HSEsol predicts that MnGeAs2 (I-42d) has a spin magnetic moment μ<sub>S</sub> on the manganese atom of 4.26 μB.
optB86b-vdW predicts that Heusler Ru<sub>2</sub>HfSn (#225) has a volume per atom of 16.4 A^3/atom.
r2SCANh gives fluorite urania a spin magnetic moment μ<sub>S</sub> on the uranium atom of 1.70 μB. Measurements on it find an ordered moment of 1.82 μB (for U, neutron diffraction).
rVV10 gives inverse spinel magnesium indium sulfide (#74) a volume per atom of 23.0 A^3/atom. Experiment gives MgIn2S4 (Fd-3m) a volume of 21.80 Å³/atom (diffraction).
DD-r2SCANH predicts that cesium dysprosium cadmium selenide (CsDyCdSe<sub>3</sub>) (#63) (on the r2SCAN+rVV10 structure) (remark: 4f levels left out) has a theoretical min. direct gap of 3.79 eV. In experiments on CsDyCdSe3 (Cmcm), the band gap is 2.57 eV (single crystal, (010) face).
BLYP gives copper(II) metaarsenite (CuAs<sub>2</sub>O<sub>4</sub>) (#135) (remark: it relaxed far from the starting structure) a B<sub>0</sub> of 7 GPa.
HSEsol predicts that barium samarium indium telluride (Ba<sub>2</sub>SmInTe<sub>5</sub>) (#36) (remark: 4f levels left out) has a theoretical min. direct gap of 1.32 eV.
PBEsol predicts that cerium osmium phosphide (CeOs<sub>4</sub>P<sub>12</sub>) (#204) has a B<sub>0</sub> of 192 GPa. In experiments on CeOs4P12 (Im-3), the bulk modulus is 150 GPa (filled skutterudite, LaFe4P12 type, x-ray diffraction).
PBE gives L12 PdCu3 (Pm-3m) a lattice parameter a of 3.721 Å. Measurements on it find a = 3.65 Å (L1_2).
PBE+D3 gives NaSi<sub>3</sub>BO<sub>8</sub> (#2) a theoretical min. direct gap of 5.38 eV.
r2SCAN+rVV10 predicts that NdPO4 (P21/c) (remark: 4f levels left out) has a theoretical band gap E<sub>g</sub> of 6.37 eV.
r2SCAN0 gives barium gadolinium indium telluride (Ba<sub>2</sub>GdInTe<sub>5</sub>) (#36) (on the r2SCAN+rVV10 structure) a theoretical band gap E<sub>g</sub> of 2.24 eV.
vdW-DF2 predicts that potassium ferrite (KFeO<sub>2</sub>) (#61) has a ΔE<sub>f</sub> of -1.86 eV/atom. Experiment gives it a formation enthalpy of -691 kJ/mol, or -1.79 eV/atom (298 K, thermochemical tables).
HSE06 gives CdI2-type magnesium iodide (#164) a volume per atom of 38.7 A^3/atom. In the lab, it shows a volume of 34.18 Å³/atom (150 K, diffraction).
BLYP predicts that L12 scandium trialuminide (#221) has an isotropic shear modulus of 55.3 GPa, a polycrystalline Young's modulus E of 133 GPa, an orientation-averaged Poisson's ratio of 0.203, a single-crystal elastic constant C11 of 158 GPa, a single-crystal elastic constant C12 of 32.9 GPa and a single-crystal elastic constant C13 of 32.9 GPa. In experiments on ScAl3 (Pm-3m), the shear modulus is 68 GPa (L1_2, 298 K), the Young's modulus is 164.2 GPa (polycrystal, ultrasonic pulse echo) and the Poisson's ratio is 0.22 (L1_2, 298 K).
PBE predicts that chalcopyrite copper indium diselenide has an isotropic shear modulus of 21.6 GPa, a polycrystalline Young's modulus E of 57.2 GPa, an orientation-averaged Poisson's ratio of 0.321, a single-crystal elastic constant C11 of 70.4 GPa, a single-crystal elastic constant C12 of 44.7 GPa and a single-crystal elastic constant C13 of 44.8 GPa. In experiments on it, the shear modulus is 21.81 GPa (polycrystal, 295 K, from pulse-echo speeds of sound), the Young's modulus is 68.8 GPa (chalcopyrite, ultrasound) and the Poisson's ratio is 0.35 (polycrystal, 295 K, from pulse-echo speeds of sound).
OFR2 predicts that B3 aluminum arsenide has a lattice parameter a of 5.664 Å. When it is measured, a = 5.66 Å (cubic, single crystal, 300 K).
r2SCAN+rVV10 gives Li3NiCoMnO6 (C2) a ΔE<sub>f</sub> of -1.94 eV/atom.
PBEsol predicts that intermetallic YGa<sub>2</sub> (#191) has a volume per atom of 20.2 A^3/atom. In experiments on YGa2 (P6/mmm), the volume is 21.10 Å³/atom (diffraction).
revPBE gives scheelite-type sodium periodate a lattice parameter a of 5.561 Å and a c-axis length of 12.913 Å. Experiment gives it a = 5.32, c = 11.93 Å (scheelite type).
PBE+D3 predicts that cervantite (diantimony tetroxide) has a volume per atom of 13.2 A^3/atom. In the lab, it shows a volume of 12.83 Å³/atom (diffraction).
G0W0@r2SCAN gives thorium oxysulfide (ThOS) (#129) (on the r2SCAN structure) a theoretical band gap E<sub>g</sub> of 2.62 eV. Experiment gives it an optical gap of 2.22 eV (at an unstated temperature, by optical absorption, on a single crystal).
vdW-DF-cx gives β-nickel monoaluminide an isotropic shear modulus of 77.6 GPa, a polycrystalline Young's modulus E of 202 GPa, an orientation-averaged Poisson's ratio of 0.302, a single-crystal elastic constant C11 of 222 GPa, a single-crystal elastic constant C12 of 144 GPa and a single-crystal elastic constant C13 of 144 GPa. In the lab, it shows a shear modulus of 71.5 GPa (polycrystal, 295 K), a Young's modulus of 190 GPa, a Poisson's ratio of 0.313 (polycrystal, 295 K), a C11 of 212 GPa (B2, single crystal, 298 K) and a C12 of 135.4 GPa (single crystal).
QSGW with the vertex predicts that HgIn2Te4 (I-42m) (on the r2SCAN+rVV10 structure) has a theoretical band gap E<sub>g</sub> of 1.43 eV. As measured, it has a band gap of 0.9 eV (defect stannite, single crystal, 300 K, direct, E perpendicular to c, electroreflectance).